Calculated properties

Within HISS, SrRuFeB2 (space group I-4m2) is found to have a magnetic moment of 0.41 μB/atom.

Within HSEsol, Mn5S2Te3 (space group R3m) (on the lattice of Zn5S2Te3) is found to have a magnetic moment of 2.50 μB/atom.

Fe2Pt (space group Cmmm) (on the lattice of Fe2Co) was studied in WC, where its magnetic moment equals 1.75 μB/atom.

Within r2SCAN, Ba2FeInO6 (space group Fm-3m) (remark: not the ground state) is found to have a magnetic moment of 0.31 μB/atom.

Within DD-r²SCANH, InGeCrF6 (space group P3) is found to have a magnetic moment of 0.33 μB/atom.

Within PBEsol+SOC, GdSnS (space group P4/nmm) is found to have a magnetic moment of 2.33 μB/atom.

O (space group P4_2/mnm) was studied in r²SCAN+D3(BJ)-ATM, where its magnetic moment equals 1.00 μB/atom.

FeAgNi (space group I4mm) was studied in PBEsol+SOC, where its magnetic moment equals 1.08 μB/atom.

In experiments on unstrained FeNi4 (fcc, Fm-3m), the saturation moment per atom is 1 μB (0 K). FeNi4 (space group Immm) (-1.5% biaxial strain in the (100) plane) was studied in HSE06, where its magnetic moment equals 1.31 μB/atom.

Sc2CoRu2Ir (space group C2/m) was studied in PBEsol+SOC, where its magnetic moment equals 0.12 μB/atom.

Experimentally, CrTe2 (P-3m1) has a saturation moment per atom of 0.7 μB (magnetisation). CrTe2 (space group Pa-3) was studied in r²SCAN+rVV10, where its magnetic moment equals 0.95 μB/atom.

Within LDA, LaTi2InC (space group P4/mmm) (on the lattice of LaTi2AlC) is found to have a magnetic moment of 0.02 μB/atom.